When Sc substituting for Po in PoSbBr [P3m1] (1 in 9) is calculated with optB88-vdW, the cell spin magnetic moment is 0.997 μ_B and the largest local spin magnetic moment μ_spin is 0.093 μ_B. We ran HSE03 on the (111) surface of Ba2Sr6Au [Fm-3m] (7.0 Å film) (remark: doubtful) and found that its N(E) within ~0.2 eV of E_F is 0.994 states/eV per atom. When ScInLa2Se6 [Pm] is calculated with OFR2, the hole effective mass (harmonic mean over directions) is 0.555 m_0. We ran PET-OMat-S (machine-learned potential) on FeCo4Si3 [Cmmm] and found that its enthalpy of formation is -0.45 eV/atom. When strontium on the barium site in BaIrCu [No. 12] (1 out of 12) is calculated with PBEsol, the N(E) within ~0.4 eV of E_F is 0.514 states/eV per atom. We ran r²SCAN on Sc6In2O [No. 225] and found that its average volume per atom is 20.2 Å³ per atom. When Mg3ZnIn4As4Se4 [No. 160] is calculated with PBEsol, the ΔE_mix vs. R3m ZnInAsSe and R3m MgInAsSe is 2.160 meV atom⁻¹. We ran r²SCAN on Ti2CrIr [No. 123] (remark: doubtful: it includes the strain energy of another functional's geometry) and found that its enthalpy of formation is -0.51 eV/atom. When Ti4AgIn3 [No. 139] is calculated with PBEsol, the N(E) within ~0.4 eV of E_F is 1.023 states/eV per atom. We ran PBEsol on the CrMnIrSi(1 1 0) surface [No. 216] (slab thickness = 8.2 Å) (remark: doubtful) and found that its surface energy σ is 2.40 J/m2. We ran PET-OMat-S (machine-learned potential) on Mn3Rh2Pt [No. 164] and found that its Hill shear modulus is 83.19 GPa, its VRH Young's modulus is 210.9 GPa, its c11 is 269.4 GPa, its c12 is 97.65 GPa, its c13 is 86.99 GPa and its c33 is 281.5 GPa. We ran r²SCAN on Ir2Ni10CuAu3 [No. 47] (remark: doubtful) and found that its net magnetic moment μ is 0.53 μB per atom. We ran r²SCAN on a neutral Al-on-Rh antisite (12-fold site) in Rh3Al [P4/mbm] (32-atom cell) and found that its mean outward displacement of first-shell atoms from the defect site is 0.005 Å and its largest host-atom relaxation distance is 0.124 Å. We ran r²SCAN on molybdenum on the titanium site in orthorhombic YTiO3 (1 out of 8) and found that its substitution energy is 3.88 eV. When Ba3NiRu2Ir3Sb4As2 [No. 5] is calculated with HSE06, the N(E) within ~0.4 eV of E_F is 0.445 states/eV per atom. When the BaAu(1 0 0) surface [No. 62] (slab thickness = 4.1 Å) is calculated with HSE06 (remark: doubtful), the N(E) within ~0.2 eV of E_F is 1.255 states/eV per atom. We ran r2SCAN-L on the WNi3Zn2(1 1 0) surface [No. 123] (slab thickness = 5.6 Å) and found that its N(E) within ~0.2 eV of E_F is 0.678 states/eV per atom. When a neutral vacant oxygen site (next to 1 H and 1 S) in gunningite (H2ZnSO5) (supercell of 36 atoms) is calculated with PBEsol, the calculated max. energy gap near E_F is 3.841 eV and the calculated occupied-unoccupied gap is 3.841 eV. We ran LAK on palmierite-type Sr3V2O8 and found that its calculated max. energy gap near E_F is 4.190 eV and its calculated occupied-unoccupied gap is 4.190 eV. In the lab, it shows a band gap of 3.45 eV (powder, 295 K, UV-visible diffuse reflectance). We ran AM05 on magnesium on the zinc site in SrCa2Zn2 [No. 127] (1 out of 12) (remark: doubtful: it includes the strain energy of another functional's geometry) and found that its substitution energy is 0.24 eV. We ran r²SCAN on the NbPd8(1 0 0) surface [No. 139] (slab thickness = 4.1 Å) and found that its work function Φ is 4.62 eV. When Sn2GeSiO8 [No. 10] is calculated with r²SCAN, the average distance from Ge to its 6 nearest neighbors is 1.906 Å and the average distance from Sn to its 6 nearest neighbors is 2.037 Å. When TlCoCl3 [No. 194] is calculated with HISS, the calculated max. energy gap near E_F is 3.980 eV, the calculated occupied-unoccupied gap is 3.980 eV and the largest local spin magnetic moment μ_spin is 2.727 μ_B. When the Ag2In(0 0 1) surface [No. 63] (slab thickness = 9.6 Å) is calculated with r2SCAN+SOC, the N(E) within ~0.2 eV of E_F is 0.340 states/eV per atom. When LaHfSbO6 [No. 149] is calculated with PBEsol, the static ε_r is 17.1. We ran r²SCAN on arsenic on the nitrogen site (6-fold site) in SrHf3N4 [No. 194] (1 out of 24) and found that its unit cell dimension a is 3.287 Å, its c lattice constant is 22.52 Å, its mean dopant–neighbour distance over the 6 closest atoms is 2.542 Å and its per-atom volume change ΔV/V_0 is 2.928 %. We ran PBEsol on CrMn2Ga [No. 123] (remark: doubtful) and found that its average volume per atom is 11.4 Å³ per atom. We ran PBEsol on the (100) surface of EuFCl [P4/nmm] (4.0 Å film) and found that its EA is 2.33 eV. We ran LDA on Cu2CdGeSSe3 [No. 8] and found that its average volume per atom is 21.7 Å³ per atom. When the ScIn3GaN5(11-20) surface [No. 160] (slab thickness = 3.4 Å) is calculated with rMS-RPBEl, the calculated minimum direct band gap is 1.486 eV. When Ag6Au2Al [No. 71] is calculated with PET-OMAD-S (machine-learned potential), the enthalpy of formation is -0.08 eV/atom. We ran LDA on CsF2 [No. 139] and found that its N(E) within ~0.2 eV of E_F is 0.584 states/eV per atom and its mean Fermi velocity ⟨v_F⟩ is 3.998 10⁵ m/s.